Calculated properties

Task: estimate the DFT (LDA) result for SnTiS2Se2 (#164) (remark: doubtful: the gap is so narrow that the bands may be crossed or inverted).
Answer: theoretical smallest direct gap 0.232 eV

Task: estimate the r2SCAN+SOC result for Ba3NP (#194).
Answer: hole mass (harmonic mean over directions) 0.317 m_e

Task: estimate the DFT (PBEsol) result for Li2KPO3S (#8) (remark: without LO-TO splitting).
Answer: highest zone-center phonon frequency 1046 cm-1

Q: What does DFT (PBEsol) give for GaAl5SbAs5 (P3m1) (-4.5% biaxial strain in the (0001) plane, other dimensions held)?
A: The energy relative to the unstrained cell is 55.35 meV/atom and the mean in-plane stress, positive in tension is -9.081 GPa.

Task: estimate the HISS result for Nb3Ru4Ag (I4/mmm).
Answer: volume 15.3 Å³/atom

Task: estimate the DFT (PBEsol) result for NbCd3 (Pm-3m).
Answer: formation energy 0.10 eV/atom

Task: estimate the optB86b-vdW result for CuNbTi2 (#225).
Answer: volume 15.5 Å³/atom

Q: What does hybrid DFT (HSE06) give for Sc4Au3In (R-3m) (+2% biaxial strain in the (10-10) plane)?
A: The volume is 20.7 Å³/atom.

Task: estimate the DFT (r2SCAN) result for Cu2Pt (#225) (using the PtAl2 cell parameters).
Answer: mean distance to the nearest neighbour 2.557 Å and mean distance from the Cu site to its 4 nearest neighbours 2.557 Å

Q: What does DFT (r2SCAN) give for L12 ZrAl3 (Pm-3m)?
A: The formation energy is -0.51 eV/atom.
As measured, ZrAl3 (I4/mmm) has a formation enthalpy of -206 kJ/mol (at 298 K, by solution calorimetry).

Q: What does GW (G0W0@r2SCAN) give for Ga2MgSiN4 (#121) (pressure: 3 GPa)?
A: The theoretical band gap is 4.72 eV.

Q: What does BLYP give for CdHg2Zn2S5 (R3m) (remark: doubtful: it includes the strain energy of another functional's geometry)?
A: The formation energy is -0.41 eV/atom.

Task: estimate the OFR2 result for B2 ZnLu.
Answer: theoretical band gap 0.00 eV

Q: What does DFT (LDA) give for RhZrHf2 (#123) (remark: doubtful)?
A: The mean Fermi velocity is 3.226 10⁵ m/s.

Q: What does PET-OMat-S (machine-learned potential) give for Zn6CoSr (#123)?
A: The shear modulus (Hill average) is 13.16 GPa, the Young's modulus (Hill average) is 36.71 GPa, the elastic constant C11 is 89.02 GPa, the elastic constant C12 is 38.29 GPa, the elastic constant C13 is 47.91 GPa and the elastic constant C33 is 78.66 GPa.

Task: estimate the DFT (r2SCAN) result for 3R β-CuCNS (#160) (uniaxial [11-20] strain of +2%).
Answer: volume 17.1 Å³/atom
When unstrained CuCNS (Pbca) is measured, the volume is 16.53 Å³/atom (diffraction).